Rb3CrO3F3 in R3 | mBJ (remark: doubtful) | mean electron effective mass 6.44 electron masses
gamma-gallium selenide in #160 | optB88-vdW | calculated band gap 0.50 eV [expt.: band gap 2.0 eV]
AuCuAl in #40 | GGA-PBEsol | bulk modulus 152 GPa
Sr2HfO4 in #55, -3% (001) biaxial strain | HSE | lattice constant a 5.853 Å | lattice constant b 9.962 Å | lattice constant c 3.411 Å | density 6.975 g/cm³ | mean distance to the nearest neighbour 2.187 Å | shortest distance from O to its first shell of neighbours 2.030 Å
PtPbAsO6 in P312 | MACE-MPA-0 (machine-learned potential) | lowest optical phonon at the zone centre (negative if imaginary) 65.65 cm⁻¹
WTiSi3C5 in #156, uniaxial [11-20] strain of -2.4%, laterally clamped | SevenNet-l3i5 (machine-learned potential) | energy relative to the unstrained cell 6.554 meV/atom | uniaxial stress, positive in tension -7.673 GPa
Ca3SeSi3 in #65 | GGA-PBEsol | volume 30.3 Å³ per atom
YZn3Co2 in #65 | LDA | net magnetic moment 0.28 μB per atom
In3AlSb2As2 in Pmm2 | rev-vdW-DF2 (remark: doubtful: it includes the strain energy of another functional's geometry) | energy of mixing from In3AlAs4 and In3AlSb4 in the Pmm2 structure 20.58 meV/atom
KS in Immm | r²SCAN | density 1.806 g/cm³ | mean distance to the nearest neighbour 2.666 Å | lattice constant a 4.798 Å | lattice constant b 6.516 Å | lattice constant c 8.373 Å | mean distance from the K site to its 5 nearest neighbours 3.206 Å [expt.: KS (P-62m): density 1.97 g/cm³]
PdZn5 in #10 | AM05 | calculated band gap 0.00 eV
LaBiO2Se in #11, -1.5% uniaxial strain parallel to [001] | r²SCAN | calculated band gap 2.70 eV
Si6GeC5 in #157 | MACE-MPA-0 (machine-learned potential) (remark: without LO-TO splitting) | highest zone-center phonon frequency 700 cm⁻¹
Ba3BrCl5 in #38 | GGA-PBEsol | lowest optical phonon at the zone centre (negative if imaginary) 29.74 cm⁻¹ | mean electronic relative permittivity 3.463 | long-wavelength refractive index (mean over directions) 1.861
W2Ru3Al3 in #38 | r²SCAN | density of states within about 0.2 eV of the Fermi level 0.380 states/eV per atom
CaWO4 in I41/a | GGA-PBEsol | static dielectric constant 11.6 [expt.: static permittivity 10 (ceramic, microwave frequency)]